Compound, Symmetry, System, measured, Method, Remark, Result
HfTiPd4Al2 (11-20), P-6m2, t_film = 6.3 Å, -, HISS, -, computed band gap 0.00 eV
Ca4BiTe2Br, I4/mmm, -, -, GAM, -, computed band gap 1.07 eV
fergusonite lanthanum niobate, C2/c, -, volume 13.85 Å³/atom (diffraction), DFT-HSE06, -, volume 13.9 Å³ per atom
NaCl-type tin selenide, -, "niobium-on-tin substitution, doped with 25% niobium", -, DFT-r2SCAN, -, net spin moment of the cell 2.969 μB; largest spin moment on one atom 2.358 μB
Au3Ag2 (1 1 0), P4/m, t_film = 9.0 Å, -, DFT (LDA), doubtful: it includes the strain energy of another functional's geometry, surface energy 1.77 J/m²
ZrNi5Al4, P4/mmm, "neutral nickel-site vacancy (site 2 of 3), pure-element reservoirs, 40-atom supercell", -, DFT (LDA), doubtful: it includes the strain energy of another functional's geometry, formation energy 1.81 eV
Cu2ZnO4, R3m, -, -, GAM, -, density of states within about 0.4 eV of the Fermi level 0.726 states/eV per atom
Y8Zn2In, C2/m, -, -, DFT-PBEsol, -, density of states within about 0.4 eV of the Fermi level 0.942 states/eV per atom; shear modulus (Hill average) 29.37 GPa; Young's modulus (Hill average) 73.97 GPa; Poisson's ratio (Hill average) 0.259; longitudinal speed of sound in a polycrystal 4.080 km/s; transverse speed of sound in a polycrystal 2.326 km/s
Mg2AlGaS5, C2/m, -, -, TM, doubtful: it includes the strain energy of another functional's geometry, energy of mixing from Mg2Ga2S5 and Mg2Al2S5 in the P-3m1 structure 0.018 meV/atom
AuNiBi, F-43m, "silver-on-nickel substitution, substituted fraction x = 1/8", -, DFT-PBEsol, -, density of states within about 0.4 eV of the Fermi level 0.481 states/eV per atom
CsKS (1 0 0), P4/nmm, t_film = 10.1 Å, -, r2SCAN+D3(BJ), -, ionization energy 2.98 eV
BaC2, C2/c, "Y substituting for Ba, 1 in 8", -, TM, doubtful: it includes the strain energy of another functional's geometry, substitution energy -0.54 eV
WMo2Cr, F-43m, "(110) surface, 6.5 Å film", -, DFT-PBEsol, doubtful, work function 4.85 eV
Fe8Al2Si (0 0 1), C2/m, t_film = 10.6 Å, -, DFT-PBEsol, -, surface energy 2.77 J/m²
Sn3Ge4S3Se4, Cm, "Al substituting for Ge (site 2 of 4), 1 in 12", -, SevenNet-l3i5 (machine-learned potential), doubtful: it relaxed to a cell whose proportions differ from the given one's by over 8%, substitution energy -0.65 eV
Ca2MnRe3O16, Cm, -, -, r2SCAN+D3(BJ), -, hole mass (harmonic mean over directions) 5.070 m_e; energy of mixing from CaMn2O8 and CaRe2O8 in the P-3m1 structure 1.023 meV/atom
Pt3PdNi4, P4mm, -, -, DFT-r2SCAN, -, computed band gap 0.00 eV
Mo5Ag2, I4/mmm, "In substituting for Ag, 1 in 10", -, DFT-HSE06, "doubtful: the cells may differ in a second way, such as a distortion that only some of them made, so their differences needn't come from the stated change", density of states within about 0.4 eV of the Fermi level 0.481 states/eV per atom
BaPtZn, P63/mmc, "indium-on-zinc substitution, substituted fraction x = 1/12", -, optB88-vdW, doubtful: it includes the strain energy of another functional's geometry, substitution energy 0.34 eV
YNiCu, Pmma, -, -, DFT-r2SCAN, -, density of states within about 0.2 eV of the Fermi level 0.624 states/eV per atom
K2MnCl4Br2 (1 0 1), I4/mmm, t_film = 22.6 Å, -, vdW-DF2, -, electron affinity 5.70 eV
NbAu2, P6/mmm, "Re substituting for Au, 5.56% Re", -, DFT-HSE06, -, density of states within about 0.4 eV of the Fermi level 0.354 states/eV per atom
Hf4Zr3Ti, Pmn21, -, -, r2SCAN+SOC, doubtful: it includes the strain energy of another functional's geometry, formation energy 0.02 eV per atom
Zr2TiAl3 (10-10), P63/mmc, t_film = 14.0 Å, -, DFT-r2SCAN, -, mean distance to the nearest neighbour 2.778 Å; distance between the film's outermost nuclei 12.85 Å; shortest distance between two atoms 2.579 Å